DFT results

Measurements on unstrained Sr2SnO4 (Cmce) find an optical gap of 4.6 eV (roughly, at an unstated temperature, by optical absorption). We ran r2SCAN meta-GGA on strontium orthostannate [P21/c, No. 14] (+1.6% uniaxial strain along [010], other dimensions held) and found that its calculated E_g (direct) is 2.955 eV.

We ran PBEsol0 on CsLiZnS2 [I-4m2, No. 119] and found that its calculated E_g (direct) is 4.482 eV.

We ran HSE06 hybrid DFT on Lu2InGaC2O2 [P3m1, No. 156] and found that its calculated E_g (direct) is 2.084 eV.

When K3Ag2AuAs2 [C2/m, No. 12] is calculated with HSEsol, the calculated E_g (direct) is 1.468 eV.

We ran HSE06 hybrid DFT on Rb4NaLiB2P4 [Cm, No. 8] and found that its calculated E_g (direct) is 2.534 eV and its median photon energy of the optical transitions is 5.136 eV.

When Pb3SnTe4 [C2/m] (-1% biaxial strain in the (001) plane) is calculated with HSE06 hybrid DFT, the calculated E_g (direct) is 0.874 eV.

When ZnGeO3 [P21/m] is calculated with LC-ωPBE, the calculated E_g (direct) is 9.123 eV.

When zirconium oxysulfide [P4/nmm, No. 129] (on the lattice of UOS) is calculated with r2SCAN meta-GGA, the calculated E_g (direct) is 1.722 eV.